Computed values

The (112̄0) facet of ordered Ga₀.₄Al₀.₆As in No. 8 (8.0 Å thick film) was studied in DFT (PBEsol), where its calculated band gap equals 0.98 eV. A free-standing 2D crystal of 4H-gallium(II) selenide (3 layers thick) was studied in HSE06 hybrid DFT, where its calculated band gap equals 2.09 eV. As measured, GaSe (P63mc) has a band gap of 3.5 eV (film, 1 layer, 77 K, scanning tunnelling spectroscopy). Al₂NP in No. 156 was studied in HSE06 hybrid DFT, where its calculated band gap equals 0.23 eV. A slab cut parallel to the (001) plane of SrLaI₄ (t ≈ 9 Å, outermost I atoms replaced with S) was studied in DFT (PBE), where its calculated band gap equals 0.00 eV. A free-standing 2D crystal of gallium(II) telluride (GaTe) was studied in HSE06+D3(BJ), where its calculated band gap equals 2.12 eV. titanium orthosilicate (TiSiO₄) in No. 3 was studied in PBEsol0, where its calculated band gap equals 6.34 eV. The (112̄0) facet of GaAl₂P₃ in No. 156 (3.9 Å thick film) was studied in optB88-vdW, where its calculated band gap equals 2.19 eV. The (010) facet of bismuth fluoride (BiF₃) in No. 62 (10.8 Å thick film) was studied in DFT (PBEsol), where its calculated band gap equals 4.56 eV. The (100) surface of CdSb2 in Pna21 (5.7 Å film) was studied in r2SCAN meta-GGA, where its calculated band gap equals 1.31 eV. Within DFT (PBE), the (112̄0) facet of ScAlSb₂ in No. 160 (6.7 Å thick film) (remark: doubtful: the cell's symmetry or starting geometry may have kept it from a lower structure) is found to have a calculated band gap of 0.31 eV. Within rev-vdW-DF2, a free-standing 2D crystal of TiCrCl₆ in No. 146 (layer count 1) (remark: doubtful: the gap is so narrow that the bands may be crossed or inverted) is found to have a calculated band gap of 0.11 eV. Within DFT (PBEsol), the (100) facet of ε-hafnium(II) hydride (5.2 Å thick film) is found to have a calculated band gap of 0.00 eV. Within DFT-LDA, the (110) facet of CsCl-type ruthenium monosilicide in No. 221 (10.2 Å thick film) is found to have a calculated band gap of 0.00 eV. In experiments on bulk RuSi (P213), the band gap is 0.31 eV (activated resistivity). Within DFT (PBE), the (110) facet of B2 MgLa (14.0 Å thick film) is found to have a calculated band gap of 0.00 eV. In experiments on bulk MgLa (Pm-3m), the band gap is 0 eV (a metal, no gap). TaAl in No. 166 was studied in DFT (PBE), where its calculated band gap equals 0.00 eV. As measured, TaAl (phase not stated) has a band gap of 0 eV (metallic, no gap). Within r2SCAN meta-GGA, the (010) surface of CoNiB in Ima2 (4.9 Å film) is found to have a calculated band gap of 0.00 eV. A sheet of Sc2Ge2Se5 in P-3m1 (1 layer) was studied in HSE06 hybrid DFT, where its calculated band gap equals 1.35 eV. Within HSE06@PBE, the (100) facet of LiBGeO₄ in No. 82 (9.1 Å thick film) is found to have a calculated band gap of 5.07 eV. The (010) facet of MgBe₃O₄ in No. 8 (7.1 Å thick film) was studied in HSE06@PBE, where its calculated band gap equals 5.56 eV. ordered Hf₀.₈Zr₀.₂Se₂ in No. 12 was studied in HSE06@PBE, where its calculated band gap equals 1.22 eV. Within HSE06@PBE, ordered ZnSe₀.₅S₀.₅ in No. 8 is found to have a calculated band gap of 2.78 eV. Within HSE06 hybrid DFT, Pb5ZnTe6 in C2/m is found to have a calculated band gap of 0.55 eV. Within PBE+D3(BJ), La₂AuAgAl₆ in No. 99 is found to have a calculated band gap of 0.00 eV. Within DFT (PBE), K2AgBi in Cmcm is found to have a calculated band gap of 0.70 eV. Within HSE06@PBE, the (100) facet of LaSiGeTaO₈ in No. 119 (10.4 Å thick film) is found to have a calculated band gap of 4.43 eV. Within DFT (PBEsol), IrPdGe₂ in No. 26 is found to have a calculated band gap of 0.00 eV. Within DFT (PBEsol), SnGeO4 in Cmmm is found to have a calculated band gap of 0.97 eV. The (001) surface of rock-salt AgBr in Fm-3m (14.6 Å film) was studied in HSE06@PBE, where its calculated band gap equals 2.10 eV. Measurements on bulk AgBr (Fm-3m) find a band gap of 2.71 eV. The (010) surface of Mg2CdO3 in Immm (8.9 Å film) was studied in HSE06@PBE, where its calculated band gap equals 3.31 eV. A free-standing 2D crystal of ordered InSe₀.₅S₀.₅ in No. 156 (4 layers thick) was studied in HSE06@PBE, where its calculated band gap equals 1.42 eV. The (010) facet of SiGe₂N₄ in No. 11 (7.6 Å thick film) was studied in HSE06@PBE, where its calculated band gap equals 2.26 eV. The (001) facet of S phase (MgCuAl₂) (10.6 Å thick film) was studied in rev-vdW-DF2, where its calculated band gap equals 0.00 eV.